Task: estimate the MACE-MPA-0 (machine-learned potential) result for SrCa₃ (Pm3̄m).
Answer: bulk modulus 16 GPa

Task: estimate the LDA result for a neutral indium-site vacancy (site 2 of 2) in indium(II) sulfide (R3m) (S-rich environment, 28 atoms per supercell) (remark: doubtful: it includes the strain energy of another functional's geometry).
Answer: defect formation energy 1.75 eV

Q: What does optB86b-vdW give for the TiTaSi₂(112̄0) surface (R3̄m) (5.4 Å thick film) (remark: doubtful: it includes the strain energy of another functional's geometry)?
A: The surface energy is 2.16 J/m2.

Q: What does rev-vdW-DF2+U give for substitutional lead on the copper site in K₅CuSb₂ (R3̄m) (ε_biaxial = +1.2%, strain plane (0001) in the ordered-cell basis, Pb doping level 25%)?
A: The net spin moment of the cell is 0.998 μB and the largest spin moment on one atom is 0.285 μB.

Task: estimate the LDA result for a neutral selenium-site vacancy (site 1 of 4) in ZrSnSe₄ (P3̄m1) (36-atom cell, μi = μi(pure element)) (remark: doubtful: it includes the strain energy of another functional's geometry).
Answer: defect formation energy 1.27 eV

Task: estimate the PBE0@PBE result for the (110) surface of zinc-blende SiGe (F-43m) (7.8 Å film, hydrogen-capped).
Answer: electron affinity 2.77 eV

Task: estimate the PBE+D3(BJ) result for a 2D slab of vanadium(IV) selenide (P3̄m1) (layer count 2).
Answer: cleavage energy 0.62 J/m2

Task: estimate the PBE result for a neutral P-on-Ga antisite (site 2 of 5) in InGa5PAs5 (Cm) (36-atom cell) (remark: doubtful).
Answer: net spin moment of the cell 0.227 μB and largest spin moment on one atom 0.022 μB

Q: What does optB88-vdW give for the Nb₂Mo₃(001) surface (C2/m) (13.7 Å thick film) (remark: doubtful: it includes the strain energy of another functional's geometry)?
A: The surface energy is 2.98 J/m2.

Q: What does LDA give for Hf₄Sn₃ (P6/mmm)?
A: The density of states within about 0.4 eV of the Fermi level is 0.618 states/eV per atom.

Task: estimate the r2SCAN result for Cd₃HgSeTe₃ (Cm).
Answer: mean distance from Cd to its 4 nearest neighbours 2.796 Å and mean distance from Hg to its 4 nearest neighbours 2.812 Å

Q: What does r2SCAN give for TiNbB₂ (Amm2) (remark: doubtful: the average over energy may be far from the value at the Fermi level itself, and can even change the other way)?
A: The density of states within about 0.4 eV of the Fermi level is 0.378 states/eV per atom.

Task: estimate the PBEsol result for the FePtPd₂Ni₂(100) surface (C2) (8.7 Å thick film).
Answer: surface energy 1.83 J/m2

Task: estimate the SCAN result for Sn₂SiGeO₈ (Pmmm).
Answer: mean electron mass 0.25 m_e

Task: estimate the PBEsol result for the (110) surface of CuGaAl (F-43m) (6.1 Å film).
Answer: surface energy 1.26 J/m2

Q: What does r2SCAN give for a neutral boron-site vacancy in thorium hexaboride (Pm3̄m) (B-rich environment, 28 atoms per supercell) (remark: doubtful)?
A: The defect formation energy is 1.85 eV.

Task: estimate the PBE result for substitutional aluminum on the tin site in cadmium metastannate (R32) (on 1 of 6 sublattice sites).
Answer: lattice constant a 5.578 Å, lattice constant c 14.44 Å, mean distance from the doped site to its 6 nearest neighbours 1.980 Å and change in volume per atom -2.693 %

Measurements on ThOS (P4/nmm) find a band gap of 2.22 eV (single crystal, single-crystal optical absorption).
Task: estimate the LDA result for ThOS (P4/nmm).
Answer: calculated widest gap near the Fermi level 0.988 eV and calculated gap between filled and empty levels 0.988 eV

Q: What does PBEsol give for the Li₂Pt₃B(001) surface (P4₃32) (8.4 Å thick film)?
A: The surface energy is 1.67 J/m2.

Q: What does HSE06 give for a (100) film of ThAgPO (about 8 Å thick (on the ordered crystal's own axes), with Zr for the outermost Th)?
A: The ionization energy is 4.15 eV.

Task: estimate the PBEsol result for Ca3Ga8 (C2/m).
Answer: density of states within about 0.4 eV of the Fermi level 0.334 states/eV per atom

Task: estimate the AM05 result for a (001)-oriented film of WMo₂Si₆ (~10 Å thick ({100} of the parent tetragonal lattice), outermost Mo replaced by Ti).
Answer: work function 4.04 eV

Q: What does r2SCAN+rVV10 give for the (0001) surface of alpha-quartz GeO2 (P3121) (5.8 Å film) (remark: doubtful: it includes the strain energy of another functional's geometry)?
A: The surface energy is 1.96 J/m2.

Task: estimate the LDA result for PdAu₂ (Cmcm) (remark: doubtful: it includes the strain energy of another functional's geometry).
Answer: energy of formation -0.02 eV/atom